Q: What does r2SCAN give for BiO6Sr2V (No. 36)?
A: The average volume per atom is 16.5 Å³ per atom.

Task: estimate the r2SCAN result for TiWO4 (P21/c).
Answer: average volume per atom 10.9 Å³ per atom

Q: What does PBE give for K2BaMnS4 (I-42m)?
A: The average volume per atom is 28.1 Å³ per atom.

Q: What does PBE give for CuNbTi2 (No. 123)?
A: The average volume per atom is 16.1 Å³ per atom.

Task: estimate the r2SCAN+U result for potassium ferrate(V) (No. 19).
Answer: average volume per atom 16.9 Å³ per atom
Experiment gives K3FeO4 (Pnma) a volume of 17.15 Å³/atom (diffraction).

Task: estimate the HSE06 result for Li2ZnTiO4 (Pm).
Answer: average volume per atom 11.3 Å³ per atom

Q: What does r2SCANh give for BGaS4Zn (No. 16)?
A: The average volume per atom is 18.2 Å³ per atom.

Q: What does r2SCAN+rVV10 give for LiFeScSe3 (P6322)?
A: The average volume per atom is 19.3 Å³ per atom.